Compound; Space group; Case; Theory; Remark; Theoretical band gap [eV]; observed
mercury zinc sulfide HgZnS₂; P6₃mc; 3 GPa; HSE06@PBE; -; 1.5; -
hafnium platinum sulfide HfPtS₄; P2/m; (100) biaxial strain, ε = -1.2%; HSE06@PBE; -; 1.3; -
BaSnN2C2S2Cl2; Pm; +1.6% biaxial strain in the (001) plane; HSE06@PBE; doubtful: the step to a band edge, which was taken from another method's bands, may not hold here; 3.4; -
SnGeSe₄; -; atomically thin sheet; HSE06+D3(BJ); -; 0.9; -
intermetallic Ir₂NiCu₃; P3̄m1; -; DFT-PBE; -; 0.0; -
AlCl3; C2/m; +2% biaxial strain in the (001) plane; GW (G0W0 from PBE); -; 7.7; -
Cd₃S₂Se; P2/m; (001) biaxial strain, ε = -1.6%; PBE+rVV10L; -; 0.0; -
In₂NP; P3m1; (101̄0) biaxial strain, ε = +0.8%; DFT-r2SCAN; -; 0.0; -
lead zirconium titanium oxide Pb₂ZrTiO₆; Fm3̄m; -; PBE0; -; 4.5; -
GeC₂O₆; C222; -; WC; -; 3.9; -
indium gallium arsenide InGaAs₂; P3m1; -; PBE0; -; 1.0; Ga0.5In0.5As (alloy): band gap = 0.8 eV (polycrystal, 100 K, direct, n = 5e16 to 2.5e18 cm-3, photoconductivity)
magnesium cadmium zinc oxide MgCd₂ZnO₄; P3m1; (101̄0) biaxial strain, ε = -2.4%; PBE+rVV10L; doubtful: the gap is so narrow that the bands may be crossed or inverted; 0.1; -
Hg3SeTe2; P-3m1; -; revPBE; -; 0.0; -
diamond cubic Si; Fd-3m; -; LDA (VWN); -; 0.5; band gap = 1.11 eV (300 K)
Li8PbO6; R-3; -; DFT (LDA); -; 2.2; -
yttrium lutetium tantalum oxide YLuTa₂O₈; C2; (001) biaxial strain, ε = +1.2%; HSE06@PBE; -; 6.1; -
yttrium gallium oxide Y₃GaO₆; Cmc2₁; -0.5% uniaxial strain parallel to [001]; PBE0@PBE; -; 6.2; unstrained Y3GaO6 (Cmc21): band gap = 5.49 eV (powder, UV-visible absorption)
barium iodide BaI₂; P6̄2m; -; PBE+D3(BJ); -; 3.0; -
yttrium scandium gallium oxide YScGa₂O₆; P2₁/c; (001) biaxial strain, ε = -3%; DFT-PBEsol; -; 2.5; -
W3MoO12; P4mm; -; HSE06@PBE; -; 1.8; -
scandium gallium nitride ScGaN₂; P3̄m1; -; GLLB-SC; -; 1.9; -
cubic LaAlO3; Pm-3m; +3% uniaxial strain along [001]; GW (G0W0 from PBE); -; 4.2; unstrained LaAlO3 (perovskite, R-3c): band gap = 5.6 eV
AlB₂N₃; Amm2; 1 GPa; HSE06@PBE; -; 3.8; -
Ga₂Al₂P₃As; Amm2; -; GW (G0W0 from PBE); -; 2.0; -